Task: estimate the DFT (r2SCAN) result for Th3Ge2 (P4/mbm).
Answer: G-modulus 46 GPa and tensile modulus 118 GPa

Q: What does DFT (r2SCAN) give for rocksaline MgWN2?
A: The G-modulus is 214.2 GPa and the tensile modulus is 512 GPa.

Q: What does DFT (r2SCAN) give for LaAuSn (P63mc) (spin-unpolarized)?
A: The G-modulus is 36 GPa and the tensile modulus is 94 GPa.

Task: estimate the DFT (r2SCAN) result for CeFe2B6 (Immm).
Answer: G-modulus 183 GPa and tensile modulus 430 GPa

Q: What does r2SCAN+rVV10 give for Nb9O18I10 (C2/m) (spin-unpolarized)?
A: The G-modulus is 13.6 GPa and the tensile modulus is 33.8 GPa.

Task: estimate the DFT (r2SCAN) result for antiperovskite Mn3PtN (Pm-3m).
Answer: G-modulus 86.4 GPa and tensile modulus 215 GPa

Task: estimate the DFT-PBE result for EuB6 (Pm-3m).
Answer: G-modulus 105.5 GPa and tensile modulus 257 GPa

Q: What does DFT (r2SCAN) give for LiWN2 (P63/mmc)?
A: The G-modulus is 90 GPa and the tensile modulus is 231 GPa.

Task: estimate the DFT (r2SCAN) result for MoN (P63/mmc).
Answer: G-modulus 189.8 GPa and tensile modulus 486 GPa
When MoN (P63mc) is measured, the shear modulus is 190 GPa (ultrasonic sound velocities).

Q: What does DFT (r2SCAN) give for RbNaCrO4 (I-4)?
A: The G-modulus is 9 GPa and the tensile modulus is 23 GPa.

Task: estimate the DFT (r2SCAN) result for AlTaO4 (C2/m).
Answer: G-modulus 88 GPa and tensile modulus 230 GPa

Task: estimate the DFT (r2SCAN) result for Na2Cr2O7 (C2/m).
Answer: G-modulus 16.8 GPa and tensile modulus 43 GPa